Calculated properties

Rb2Mg5Sn3 in I4/mmm; DFT-PBEsol (remark: doubtful); density of states within about 0.2 eV of the Fermi level 0.234 states/eV per atom
elemental sulfur (S) in P3_221; PBE+D3(BJ) (remark: without LO-TO splitting); highest zone-center phonon frequency 460 cm-1; vs measured: S (orthorhombic (rhombic), Fddd): highest zone-centre phonon = 477 cm⁻¹ (100 K, Raman-active Ag internal mode, Raman scattering)
V2O2Se in I41md, at 4.5 GPa; DFT-PBEsol; density of states within about 0.2 eV of the Fermi level 0.831 states/eV per atom; spin polarisation near the Fermi level 1.53 %; largest spin moment on one atom 0.216 μB
Ga3Al3N5P in Cm, +1.5% biaxial strain in the (001) plane; DFT-PBEsol; theoretical band gap 0.00 eV
Cu2LaSi2 in I4/mmm; DFT (LDA); density of states within about 0.2 eV of the Fermi level 0.286 states/eV per atom
Ni2PtPd in P4/mmm; MACE-MPA-0 (machine-learned potential); bulk modulus 200 GPa
Sb3InSe2Te4, sheet, +1.5% uniaxial strain in its plane, at right angles to a shortest lattice vector; HSE06@PBE; theoretical band gap 0.88 eV
Sn3Ge3N8 in Pm, +1.5% biaxial strain in the (100) plane; DFT-PBE; energy relative to the unstrained cell 3.423 meV/atom; mean in-plane stress, positive in tension 2.793 GPa
AlGaInP3 in Imm2, under biaxial strain of +2% in the (001) plane; DFT-PBE; hole mass (harmonic mean over directions) 0.221 m_e; energy relative to the unstrained cell 6.225 meV/atom; mean in-plane stress, positive in tension 2.116 GPa
ordered HgTe0.5S0.5 in Cm; DFT (r2SCAN); density 7.614 g/cm³; lattice constant a 7.661 Å; lattice constant c 7.256 Å; β of the conventional cell 90.07 °; mean distance from the Hg site to its 4 nearest neighbours 2.715 Å
AgCuCl2 in P3m1, at 2 GPa; PET-OMAD-S (machine-learned potential); volume 20.3 Å³/atom
AgLi4Br5 in I4/mmm, under 1 GPa pressure; B3LYP; theoretical smallest direct gap 5.059 eV
CuCaOS in Pmmm; PBE+D4 (remark: doubtful); density of states within about 0.2 eV of the Fermi level 0.231 states/eV per atom
Zn4LaLiGe4 in P4mm, +3% uniaxial deformation along [110], cell otherwise fixed; RPBE; density of states within about 0.2 eV of the Fermi level 0.201 states/eV per atom
Hf2CN in P2/m; DFT-PBE; volume 12.2 Å³/atom
Al3NP2 in C222; MACE-MPA-0 (machine-learned potential); lowest optical phonon at the zone centre (negative if imaginary) 117.9 cm⁻¹
HfSi in Cmcm; PET-OMat-S (machine-learned potential); volume 20.1 Å³/atom; vs measured: HfSi (Pnma): volume = 16.97 Å³/atom (diffraction)
HfSi3C4 in P3m1, at 10 GPa; HSE06@PBE; theoretical smallest direct gap 2.102 eV
wurtzite gallium monophosphide in P6_3mc; AM05; mean electron effective mass 0.18 m_e; vs measured: GaP (F-43m): electron mass = 0.25 m_e (n-type, cyclotron mass, B along [100], pulsed-field cyclotron resonance)
Cs2SnPbI6 in P4/m; PET-OMAD-S (machine-learned potential); shear modulus (Hill average) 6.37 GPa; Young's modulus (Hill average) 16.92 GPa; elastic constant C11 20.83 GPa; elastic constant C12 15.30 GPa; elastic constant C13 9.37 GPa; elastic constant C33 40.65 GPa
rock-salt GaN in Fm-3m; DFT (LDA); transverse speed of sound in a polycrystal 4.671 km/s; elastic Debye temperature 732.6 K; vs measured: GaN (P63mc): transverse speed of sound = 4.444 km/s (single crystal, average of measured single-crystal elastic constants), Debye temperature = 600 K (298 K)
MgCaTe2 in P3m1; PBE0@PBE; theoretical band gap 3.78 eV
Pd7Li in Fm-3m; DFT-PBE; density of states within about 0.2 eV of the Fermi level 1.549 states/eV per atom
rutile-type tantalum(IV) oxide; DFT (LDA); density of states within about 0.2 eV of the Fermi level 0.395 states/eV per atom
MoNb3O6 in R3; DFT-PBEsol; lattice constant a 4.851 Å; lattice constant c 16.33 Å; density 7.043 g/cm³; mean distance to the nearest neighbour 2.082 Å
GeSb2SeTe3 in R3m, under biaxial strain of -1.6% in the (0001) plane; DFT-PBE (remark: doubtful); density of states within about 0.2 eV of the Fermi level 0.251 states/eV per atom
WTiCN in R3m; SevenNet-l3i5 (machine-learned potential) (remark: without LO-TO splitting); highest zone-center phonon frequency 656 cm-1
scandium orthoaluminate (ScAlO3) in R32, ε_biax = +1.5% in the (10-10) plane, all other strains zero; hybrid DFT (HSE06) (remark: doubtful: the step to a band edge, which was taken from another method's bands, may not hold here); theoretical band gap 6.26 eV
Sn2CuAu in P-3m1, -4.5% uniaxial deformation along [1-100], cell otherwise fixed; DFT-PBE; mean distance to the nearest neighbour 2.688 Å; shortest distance from Sn to its first shell of neighbours 2.708 Å; longest distance from Sn to its first shell of neighbours 2.841 Å
ZrSiN2O in Cc; SevenNet-0+D3(BJ) (machine-learned potential); volume 15.7 Å³/atom
B2 AuY; AM05; volume 22.3 Å³/atom; vs measured: volume = 22.54 Å³/atom (diffraction)
Li4Br3Cl in Pm-3m; hybrid DFT (HSE06); theoretical band gap 6.44 eV